Simulation summary

Task: estimate the r2SCAN result for TaWIr3Co3 (Amm2) (under an applied pressure of 10 GPa).
Answer: magnetic moment 0.3 μB per atom

Q: What does rVV10 give for VOI (P2/c)?
A: The magnetic moment is 0.0 μB per atom.

Q: What does r2SCAN give for Ni2In-type MnFeGe?
A: The magnetic moment is 2.0 μB per atom.

Task: estimate the PBEsol result for BaLaFeSnO6 (Pc) (in the SrLaFeSnO6 lattice).
Answer: magnetic moment 0.5 μB per atom

Task: estimate the r2SCAN result for VAu6Zn (P4/mmm).
Answer: magnetic moment 0.0 μB per atom

Task: estimate the HSE06 result for MnIn2S2Se2 (C2) (parallel spin configuration).
Answer: magnetic moment 0.7 μB per atom

Q: What does r2SCAN give for Fe4Co4PtNi (Amm2) (under an applied pressure of 10 GPa)?
A: The magnetic moment is 1.9 μB per atom.

Task: estimate the LDA result for Fe2As2N3Br3 (P1).
Answer: magnetic moment 0.0 μB per atom

Task: estimate the SCAN result for CoBiO3 (Pm-3m).
Answer: magnetic moment 0.0 μB per atom

Q: What does B1WC give for Cu2FeSiS4 (Pmn21) (spins parallel)?
A: The magnetic moment is 0.5 μB per atom.

Q: What does PBEsol+SOC give for CsTiS2 (R3m)?
A: The magnetic moment is 0.2 μB per atom.

Q: What does LDA give for Mn2CoIn (F-43m) (remark: doubtful)?
A: The magnetic moment is 0.5 μB per atom.
In experiments on it, the saturation moment per atom is 0.475 μB (polycrystal, 5 K, SQUID).